DFT results

- Pt in Fm-3m, (110) surface, 9.7 Å film: r2SCAN meta-GGA computed E_gap 0.00 eV; vs measured: bulk Pt (Fm-3m): band gap = 0 eV (a metal, no gap)
- Zr₂ZnN in #166, Ti-for-Zr substitution, 1 out of 14: r2SCAN+rVV10 DOS within ~0.4 eV of E_F 0.438 states/eV per atom
- Mg₂Sc₂Ir₄B in #139: DFT (PBEsol) lowest q = 0 optical phonon frequency ν_opt (minus sign if imaginary) 82.90 cm⁻¹
- Bi₃Te₂Se₂ in #12: r2SCAN meta-GGA DOS within ~0.2 eV of E_F 0.360 states/eV per atom
- Sr2AsI, (11-20) film, about 9 Å thick (on the ordered crystal's own axes): HSEsol E_vac − E_CBM 2.14 eV
- dicobalt silicide (Co₂Si) in #62, (110) facet, 8.8-Å-thick slab: MACE-MPA-0 (machine-learned potential) surface energy per unit area 2.55 J/m2
- V₂Pt₃Se₅Te₅ in #8: HSE06+D3(BJ) computed E_gap 0.00 eV
- In₄N₃As in #156, neutral vacancy on the N sublattice (site 1 of 3), pure-element reservoirs, 32-atom supercell: DFT-LDA (remark: doubtful: it includes the strain energy of another functional's geometry) formation enthalpy 1.55 eV
- Sn₂SSe in #160, neutral S-on-Se antisite defect, 28-site supercell: HSE06 hybrid DFT computed widest DOS gap near the Fermi level E_F 0.601 eV, computed gap between the highest occupied and lowest unoccupied levels 0.601 eV
- YLF (lithium yttrium tetrafluoride), neutral Li-on-Y antisite defect, pure-element reservoirs, 24-atom supercell: r2SCAN-L (remark: doubtful: it includes the strain energy of another functional's geometry) formation enthalpy 13.02 eV
- Sc₆CuSe₂ in #189: r2SCAN meta-GGA volume 19.8 Å^3/atom
- Ba₂MgP₂ in #36: DFT (PBEsol) effective mass of electrons 0.44 m_0